Computed values

Q: What does PBE+D3(BJ) give for Ag3Ga2Li3 [P-6m2]?
A: The density of states within about 0.4 eV of the Fermi level is 0.339 states/eV per atom.

Task: estimate the GGA-PBEsol result for the (111) surface plane of Ni [Fm-3m] (10.0 Å thin film).
Answer: magnetic moment 0.68 μB per atom

Q: What does HSE give for a neutral Al vacancy (next to 1 P and 3 Sb) in Al2PSb [R3m] (28-atom cell)?
A: The largest spin moment on one atom is 0.107 μB.

Q: What does BLYP give for WTiSi2 [P-6m2]?
A: The calculated band gap is 0.00 eV.

Q: What does DFT-LDA give for a neutral H interstitial (H(i)) in Ge2Si3 [R-3m] (30-atom simulation cell, Si-rich chemical potentials) (remark: doubtful: it includes the strain energy of another functional's geometry)?
A: The formation energy is 1.12 eV.

Task: estimate the GGA-PBEsol result for Pb-site In (InPb) in Ag5O6Pb2 [P-31m] (25% In-doped).
Answer: density of states within about 0.4 eV of the Fermi level 0.077 states/eV per atom

Task: estimate the SCAN result for a two-dimensional (2D) nanosheet of CdI2-type PtSe2 (number of layers: 1).
Answer: electron affinity 4.29 eV

Q: What does rev-vdW-DF2 give for Cl4LiNa3 [Pm-3m]?
A: The volume is 21.4 Å³ per atom.

Task: estimate the GGA-PBE result for Pt2ScTa [Amm2].
Answer: calculated band gap 0.00 eV

Task: estimate the AM05 result for TaCu [R-3m].
Answer: density of states within about 0.4 eV of the Fermi level 0.746 states/eV per atom

Task: estimate the HSE06@PBE result for a neutral Zr vacancy defect (VZr) in HfS4Zr [P-3m1] (36-atom host supercell).
Answer: calculated widest gap near the Fermi level 1.542 eV and calculated gap between filled and empty levels 1.542 eV

Q: What does GGA-PBEsol give for the (110) surface of CeHfN2 [P4/mmm] (7.1 Å film)?
A: The work function is 1.87 eV.

Q: What does GGA-PBEsol give for a neutral Rh-on-Y antisite (RhY) in cubic Laves phase Rh2Y (24-atom host supercell)?
A: The mean outward shift of the defect site's first shell of neighbours is -0.071 Å and the largest shift of a host atom is 0.241 Å.

Task: estimate the rev-vdW-DF2 result for a neutral Al vacancy in wurtzite AlP [P63mc] (36-atom cell) (remark: doubtful: the moment doesn't fit the electron count, so bands are partly filled on this k-mesh).
Answer: net spin moment of the cell 1.498 μB and largest spin moment on one atom 0.233 μB

Q: What does GGA-PBEsol give for the (11-20) surface of LiInAsCl [R3m] (8.4 Å film)?
A: The mean distance to the nearest neighbour is 2.456 Å, the distance between the film's outermost nuclei is 7.278 Å and the shortest distance between two atoms is 2.369 Å.

Q: What does GGA-PBEsol give for ilmenite-type CdO3Ti?
A: The highest zone-centre vibration of the computed cell is 675.9 cm⁻¹.

Task: estimate the PBE0@PBE result for a two-dimensional (2D) nanosheet of Mo4S5SeTe2 [Cm] (number of layers: 1) (remark: doubtful).
Answer: ionization energy 5.62 eV

Q: What does PBE+D3(BJ) give for the (010) surface of Si2GeN4 [P21/m] (7.4 Å film)?
A: The electron affinity is 4.71 eV.

Task: estimate the r²SCAN+D3(BJ) result for a two-dimensional (2D) nanosheet of HfS3TeZr [Cm] (3L) (remark: doubtful: the smearing may have much effect on the result).
Answer: ionization energy 5.16 eV

Task: estimate the r²SCAN+D3(BJ) result for HgI2-type Cl2Zn.
Answer: calculated band gap 4.41 eV

Q: What does HSE give for the (100) surface plane of GeRu2Si [P21] (14.3 Å thin film)?
A: The calculated band gap is 0.00 eV.
Experimentally, bulk RuSi0.5Ge0.5 (alloy, P213) has a band gap of 0.2 eV (electrical transport).

Task: estimate the AM05 result for BiIn [P4/nmm] (remark: doubtful).
Answer: density of states within about 0.2 eV of the Fermi level 0.289 states/eV per atom

Task: estimate the r²SCAN result for a neutral O vacancy defect (VO) in cristobalite-type BO4P [I-4] (30-atom supercell, elemental reference states).
Answer: formation energy 4.85 eV

Task: estimate the r²SCAN result for the (100) surface plane of CrSi4W [C2/m] (11.5 Å thin film) (remark: doubtful).
Answer: surface energy 2.50 J/m²

Task: estimate the GGA-PBE result for a neutral Ta vacancy (site 1 of 2) in TaMoN2 [P3m1] (32-atom cell).
Answer: density of states within about 0.4 eV of the Fermi level 0.417 states/eV per atom

Q: What does PBE+D3 give for the (110) surface plane of thortveitite-type As2Cd2O7 [C2/m] (10.9 Å thin film)?
A: The calculated band gap is 1.97 eV.

Q: What does SevenNet-l3i5 (machine-learned potential) give for the (11-20) surface plane of N2SiZn [P3m1] (9.2 Å thin film)?
A: The surface energy is 0.94 J/m².

Task: estimate the r²SCAN result for the (010) surface plane of AlTi [C2/m] (10.2 Å thin film).
Answer: work function 3.41 eV

Task: estimate the HSE result for a sheet of PbBrCl (remark: doubtful: it includes the strain energy of another functional's geometry).
Answer: energy of mixing from PbBr2 and PbCl2 as such sheets 0.657 meV/atom

Q: What does GGA-PBEsol give for Al-site Cd (CdAl) (site 3 of 4) in Al2GaN4Sc [Pmm2] (25% Cd-doped) (remark: doubtful)?
A: The net spin moment of the cell is 0.182 μB and the largest spin moment on one atom is 0.039 μB.

Q: What does GGA-PBE give for Al-site Ga (GaAl) in AlCNb2 MAX phase [P63/mmc] (site fraction 1/8)?
A: The density of states within about 0.4 eV of the Fermi level is 0.372 states/eV per atom.

Q: What does r²SCAN give for the (110) surface plane of double perovskite Ba2NbO6Y (12.0 Å thin film)?
A: The mean distance to the nearest neighbour is 2.156 Å, the distance between the film's outermost nuclei is 11.35 Å and the shortest distance between two atoms is 1.833 Å.